Simulation summary

- MgCdCl4 [C2/m]: PBEsol+D3(BJ) (remark: doubtful: it includes the strain energy of another functional's geometry) formation energy from the elements -1.60 eV/atom
- PtPdSi2 [Pmn21, No. 31]: DFT (r2SCAN) (remark: doubtful: it includes the strain energy of another functional's geometry) formation energy from the elements -0.61 eV/atom
- In3GaAl2As2Sb4 [C2, No. 5]: DFT (r2SCAN) formation energy from the elements 0.03 eV/atom
- TiPtTe4 [C2/m, No. 12]: PBE+D3(BJ) formation energy from the elements -0.43 eV/atom
- La7RuPdTe2 [Cm]: DFT (LDA) formation energy from the elements -0.74 eV/atom
- GeSnO4 [C2, No. 5]: MACE-MPA-0 (machine-learned potential) formation energy from the elements -1.63 eV/atom
- BiBr3 [C2/m]: MS2 (remark: doubtful: it includes the strain energy of another functional's geometry) formation energy from the elements -0.83 eV/atom [experimental value: BiBr3 (P21/c): formation enthalpy = -276 kJ/mol (at 298 K)]
- AlTaO4 [C2/m, No. 12]: DFT (PBE) (remark: doubtful: it includes the strain energy of another functional's geometry) formation energy from the elements -2.98 eV/atom
- CdPSe3 [R-3, No. 148]: optB88-vdW formation energy from the elements -0.31 eV/atom
- Ti2SiGe [C2/m]: DFT (PBEsol) formation energy from the elements -0.58 eV/atom
- Ga2AlSbAs2 [Cm, No. 8]: optB88-vdW (remark: doubtful: it includes the strain energy of another functional's geometry) formation energy from the elements -0.32 eV/atom
- TiSnS4 [Imma, No. 74]: PET-OMat-S (machine-learned potential) formation energy from the elements -0.77 eV/atom
- AlCu2InO4 [P-3m1]: DFT (r2SCAN) formation energy from the elements -1.70 eV/atom
- NbNiAl2 [I-4m2, No. 119]: DFT (PBE) formation energy from the elements -0.28 eV/atom
- Janus SnSSe, freestanding sheet, 1L: PBE+D3(BJ) formation energy from the elements -0.35 eV/atom
- GeSb2Se2Te2 [R3m, No. 160], freestanding sheet, 1L: rVV10 formation energy from the elements -0.12 eV/atom